Computed values

PBEsol gives Sc3As2Se (C2/c) an average volume per atom of 19.8 Å^3/atom.
PBEsol predicts that a (110)-oriented film of Fe2MnGe (~8 Å thick, outermost Fe replaced by Co) has a nearest-neighbor distance averaged over all atoms of 2.375 angstrom, a thickness between the outermost atoms of 6.401 angstrom and a substituent–host NN distance in the slab of 2.334 angstrom.
HSE06 predicts that the (11-20) surface of Li2ZrF6 (P-31m) (5.0 Å film) has a surface energy γ of 0.43 J m⁻².
BEEF-vdW gives Co3N (P6322) a density of states within about 0.4 eV of the Fermi energy of 1.232 states/eV per atom, a spin polarisation in the vicinity of the Fermi level of -49.50 % and a highest spin moment of any atom of 0.924 Bohr magnetons.
r²SCAN predicts that a tantalum-on-yttrium substitution (15-fold site) in Co12Y2P7 (P-6) (1-in-4 replacement) has a mean dopant-site bond length (CN = 15) of 2.834 angstrom.
r²SCAN gives In4Ba9 (I4/m) a density of states within about 0.4 eV of the Fermi energy of 1.103 states/eV per atom.
EV93 predicts that a (100) film of Sr2ZnPAs (about 14 Å thick (on the ordered crystal's own axes), with Bi for the outermost P) has a density of states within about 0.2 eV of the Fermi energy of 0.317 states/eV per atom.
WC gives a thallium-on-indium substitution in InPd6Fe (P4/mmm) (1-in-4 replacement) (remark: doubtful: it includes the strain energy of another functional's geometry) an energy of substitution of 1.01 eV.
PBEsol predicts that a neutral chromium vacancy (next to 4 Cr and 4 V) in Cr3V (Cmcm) (32-atom host supercell, V-rich regime) has a formation energy E_f of 3.07 eV.
PBEsol predicts that a neutral potassium vacancy (next to 2 Cs, 4 Cu, 5 K and 4 P) in Cu2K3CsP2 (Pm) (pure-element reservoirs, 32-atom supercell) has a formation energy E_f of 0.82 eV.
r²SCAN predicts that a (010) slab of GaNi2La2 (C2/c) (d_slab = 11.0 Å) has a density of states within about 0.2 eV of the Fermi energy of 0.771 states/eV per atom.
BEEF-vdW predicts that the (110) surface of Co2AlSi (Fm-3m) (5.9 Å film) has a vacuum work function of 5.06 eV.
r²SCAN gives a magnesium-on-scandium substitution in Ir3ScB2 (P6/mmm) (25% Mg-doped) (remark: doubtful: the cells may differ in a second way, such as a distortion that only some of them made, so their differences needn't come from the stated change) a density of states within about 0.4 eV of the Fermi energy of 0.256 states/eV per atom.
TM predicts that MnLiAgAsTe4 (I-4) (remark: doubtful: it includes the strain energy of another functional's geometry) has an enthalpy of formation of -0.11 eV per atom.
PBEsol+DMFT gives a cobalt-on-manganese substitution in GaMnVC (P-3m1) (1-in-8 replacement) a maximum PM-phase persistent d-shell moment of 1.619 Bohr magnetons and a largest unscreened (instantaneous) d-shell local moment of 2.396 Bohr magnetons.
LDA gives a (0001) slab of SnGa2Mn2 (P-3m1) (d_slab = 14.9 Å) (remark: doubtful: it includes the strain energy of another functional's geometry) a surface energy γ of 1.93 J m⁻².
HSE06 predicts that NbTaFeO6 (Cm) has an average volume per atom of 12.4 Å^3/atom.
PET-OMat-S (machine-learned potential) gives Ga3VTi4 (I4/mcm) an average volume per atom of 15.9 Å^3/atom.
PBEsol+D3(BJ) predicts that GeSeTe (C2/m) has a density of states within about 0.2 eV of the Fermi energy of 0.418 states/eV per atom.
PET-MAD-S 1.6 (machine-learned potential) predicts that Ca2Ta2O7 (calcium pyrotantalate) (C2/m) has an average volume per atom of 16.0 Å^3/atom. In the lab, Ca2Ta2O7 (Fd-3m) shows a volume of 12.67 Å³/atom (diffraction).
rev-vdW-DF2 gives SnGeSe2 (P2_1/c) an enthalpy of formation of -0.36 eV per atom.
HISS predicts that a nickel-on-copper substitution in Cu4PtTa (F-43m) (25% Ni-doped) (remark: doubtful: the average over energy may be far from the value at the Fermi level itself, and can even change the other way) has a density of states within about 0.4 eV of the Fermi energy of 0.234 states/eV per atom.
HSE06 gives a cadmium-on-silicon substitution (site 2 of 2) in 4H-silicon carbide (1-in-16 replacement) (remark: doubtful: it includes the strain energy of another functional's geometry) an energy of substitution of 6.61 eV.
SevenNet-0 (machine-learned potential) gives Zr substituting for Sc (site 2 of 3) in Sc5Ru4Rh (P4/mmm) (1 in 20) an energy of substitution of -0.32 eV.